DFT results

## orthorhombic Pd5Sc2Ge3 (space group Cmc21)
r²SCAN results
bulk elastic modulus: 136 GPa

## orthorhombic CrTlO3 (space group Pnma)
r²SCAN+U+rVV10 results
bulk elastic modulus: 203 GPa

## orthorhombic NiHoGe2 (space group Cmcm)
r²SCAN results
bulk elastic modulus: 113 GPa

## monoclinic InNa3O3 (space group P21/c)
r²SCAN results
bulk elastic modulus: 53 GPa

## monoclinic GeSeS (space group P21/c)
r²SCAN+rVV10 results
bulk elastic modulus: 18 GPa

## rhombohedral Fe3Zr (space group R-3m)
r²SCAN results
bulk elastic modulus: 152 GPa

## rhombohedral ScYSe2 (space group R-3m)
r²SCAN+rVV10 results
bulk elastic modulus: 89 GPa

## A-site-ordered perovskite calcium copper titanate
PBEsol results
bulk elastic modulus: 223 GPa
experimental value: bulk modulus = 212 GPa (powder, energy-dispersive X-ray diffraction to 46 GPa at room temperature)

## monoclinic BiSb7Te12 (space group C2/m)
r²SCAN+D4 results
bulk elastic modulus: 28 GPa

## tetragonal Al5NiY (space group P4/mmm)
r²SCAN results
bulk elastic modulus: 97 GPa

## Y4AsTe3 (space group R-3m)
r²SCAN+rVV10 results
bulk elastic modulus: 70 GPa

## tetragonal FeYSi3 (space group I4mm)
r²SCAN results
bulk elastic modulus: 128 GPa

## monoclinic Mn15Sr8NaSb16 (space group Cm)
r²SCAN+rVV10 results
bulk elastic modulus: 45 GPa

## tetragonal Pd2La5Sb (space group I4/mcm)
r²SCAN results
bulk elastic modulus: 52 GPa

## monoclinic IrBa6O2 (space group C2/m)
r²SCAN results
bulk elastic modulus: 21 GPa

## monoclinic Sn3Li4Se8 (space group C2/m)
r²SCAN results
bulk elastic modulus: 37 GPa

## orthorhombic Pt5Mg3 (space group Cmmm)
r²SCAN results
bulk elastic modulus: 169 GPa

## Au2CdZn (space group P4/mmm)
r²SCAN results
bulk elastic modulus: 119 GPa

## Cu2ZrSn (space group P63/mmc)
PBEsol results
bulk elastic modulus: 132 GPa

## monoclinic USbSe4 (space group C2/m)
r²SCAN results
bulk elastic modulus: 19 GPa

## monoclinic WTaB (space group Cm)
r²SCAN results
bulk elastic modulus: 298 GPa

## orthorhombic Cu2LiPSe4 (space group Pmn21)
r²SCAN+rVV10 results
bulk elastic modulus: 55 GPa

## orthorhombic AlRh5Mn6 (space group Cmmm)
r²SCAN results
bulk elastic modulus: 157 GPa

## SrCu2Al3 (space group P6/mmm)
r²SCAN+rVV10 results
bulk elastic modulus: 85 GPa

## triclinic Fe9O10 (space group P-1)
r²SCAN+U+rVV10 results
bulk elastic modulus: 170 GPa

## trirutile VTa2O6
r²SCAN+U results
bulk elastic modulus: 206 GPa

## 1T-tantalum disulfide
r²SCAN+D4 results
bulk elastic modulus: 45 GPa

## CaZn2 (space group Imma)
r²SCAN+rVV10 results
bulk elastic modulus: 53 GPa

## cubic GaCuBa (space group P213)
r²SCAN results
bulk elastic modulus: 46 GPa

## rhombohedral Ti5Ga2N3 (space group R-3m)
r²SCAN results
bulk elastic modulus: 185 GPa

## PtBi2 (space group P31m)
r²SCAN+rVV10 results
bulk elastic modulus: 55 GPa

## orthorhombic Tl2CuAs (space group Cmcm)
r²SCAN results
bulk elastic modulus: 24 GPa